DFT results

r²SCAN+U gives A-site-ordered perovskite LaCu₃Cr₄O₁₂ a calculated smallest direct gap of 0.71 eV. r²SCANh predicts that Mg3CdTe4 (space group P-43m) has a calculated smallest direct gap of 2.92 eV, a theoretical density of 4.25 g cm⁻³ and a decomposition energy (negative if stable) of 2 meV atom⁻¹. In experiments on Mg3CdTe4 (alloy, F-43m), the band gap is 2.8 eV (film). HSE06 hybrid DFT predicts that GdH₂Cl (space group #166) has a calculated smallest direct gap of 2.87 eV. r²SCAN+U gives SrNi₂V₂O₈ (space group #110) a calculated smallest direct gap of 3.22 eV and a calculated band gap with SOC of 3.22 eV. HSE06 hybrid DFT predicts that TaMo2O6 (space group P42/mnm) has a calculated smallest direct gap of 1.25 eV, a theoretical density of 7.45 g cm⁻³ and a decomposition energy (negative if stable) of 16 meV atom⁻¹. HSE06 hybrid DFT gives RuGa₂ (space group #70) a calculated smallest direct gap of 1.52 eV. HSE06 hybrid DFT predicts that rhombohedral LaAlO3 (space group R-3c) has a calculated smallest direct gap of 5.38 eV and a calculated band gap with SOC of 5.32 eV. As measured, it has a band gap of 5.6 eV (single crystal, optical measurement). HSE06 hybrid DFT gives CaCrF₄ (space group #140) a calculated smallest direct gap of 5.04 eV. HSE06 hybrid DFT predicts that Ag₂HgGeS₄ (space group #7) has a calculated smallest direct gap of 1.56 eV. HSE06 hybrid DFT predicts that BaAu₂O₄ (space group #88) has a calculated smallest direct gap of 3.12 eV. HSE06 hybrid DFT predicts that Cu2InGaTe4 (space group I-4) has a calculated smallest direct gap of 1.22 eV. When Cu2InGaTe4 (alloy, I-42d) is measured, the band gap is 1.27 eV (film, optical absorption). HSE06 hybrid DFT gives schiavinatoite (NbBO₄) a calculated smallest direct gap of 4.33 eV, a calculated band gap with SOC of 4.30 eV, a theoretical density of 5.29 g cm⁻³ and a decomposition energy (negative if stable) of -27 meV atom⁻¹. Measurements on NbBO4 (I41/amd) find a density of 5.27 g/cm³ (zircon type, X-ray density). HSE06 hybrid DFT predicts that PtGeS (space group Pca21) has a calculated smallest direct gap of 1.96 eV. HSE06 hybrid DFT gives Ca₂Ga₂O₂Se₃ (space group #164) a calculated smallest direct gap of 0.77 eV, a calculated band gap with SOC of 0.64 eV, a theoretical density of 4.08 g cm⁻³ and a decomposition energy (negative if stable) of 58 meV atom⁻¹. HSE06 hybrid DFT gives pyrochlore Y₂Mn₂O₇ a calculated smallest direct gap of 2.71 eV. HSE06 hybrid DFT predicts that CsMgI3 (space group P63/mmc) has a calculated smallest direct gap of 4.18 eV. As measured, CsMgI3 (P63/mmc) has a band gap of 4.8 eV (CsNiCl3 type, approximate value). HSE06 hybrid DFT predicts that Na₂Se₂O₇ (space group #2) has a calculated smallest direct gap of 5.30 eV. HSE06 hybrid DFT predicts that Magnéli phase tetravanadium heptoxide has a calculated smallest direct gap of 2.16 eV, a theoretical density of 4.74 g cm⁻³ and a decomposition energy (negative if stable) of 3 meV atom⁻¹. Measurements on it find a band gap of 0.15 eV. HSE06 hybrid DFT gives KCu2VS4 (space group Ama2) a calculated smallest direct gap of 2.17 eV. HSE06 hybrid DFT predicts that MoTeSe (space group #186) has a calculated smallest direct gap of 1.66 eV and a calculated band gap with SOC of 1.07 eV. r2SCAN meta-GGA gives molybdenum disulphide (space group #194) a calculated smallest direct gap of 1.72 eV. HSE06 hybrid DFT predicts that PtN2 (space group Pa-3) has a calculated smallest direct gap of 2.82 eV. HSE06+D3 predicts that MoOF3 (space group Cmcm) has a calculated smallest direct gap of 0.90 eV, a calculated band gap with SOC of 0.87 eV, a theoretical density of 4.28 g cm⁻³ and a decomposition energy (negative if stable) of 3 meV atom⁻¹. HSE06 hybrid DFT predicts that Na₆Hf₂O₇ (space group #15) has a calculated smallest direct gap of 4.86 eV. HSE06+D3 gives InAlSb₂ (space group #115) a calculated smallest direct gap of 1.54 eV, a calculated band gap with SOC of 1.14 eV, a theoretical density of 5.22 g cm⁻³ and a decomposition energy (negative if stable) of 9 meV atom⁻¹. HSE06 hybrid DFT predicts that calcium zinc oxysulfide (space group #186) has a calculated smallest direct gap of 4.04 eV. As measured, CaZnOS (P63mc) has a band gap of 4.27 eV (powder, diffuse reflectance). HSE06 hybrid DFT predicts that Zn₂GeSe₄ (space group #121) has a calculated smallest direct gap of 2.52 eV and a calculated band gap with SOC of 2.40 eV. HSE06+D3 gives Bi₃SbTe₆ (space group #11) a calculated smallest direct gap of 1.02 eV, a calculated band gap with SOC of 0.42 eV, a theoretical density of 7.69 g cm⁻³ and a decomposition energy (negative if stable) of 56 meV atom⁻¹. HSE06 hybrid DFT predicts that Cu₂CdGeTeS₃ (space group #8) has a calculated smallest direct gap of 1.20 eV and a calculated band gap with SOC of 1.16 eV. HSE06 hybrid DFT gives MgAl₂SiN₄ (space group #121) a calculated smallest direct gap of 4.69 eV. HSE06 hybrid DFT predicts that CuCd₂GaTe₄ (space group #121) has a calculated smallest direct gap of 1.29 eV and a calculated band gap with SOC of 1.02 eV. HSE06 hybrid DFT gives Ba2Cu2Cd2S5 (space group C2/m) a calculated smallest direct gap of 2.27 eV. When Ba2Cu2Cd2S5 (C2/m) is measured, the band gap is 2.21 eV (UV-vis diffuse reflectance).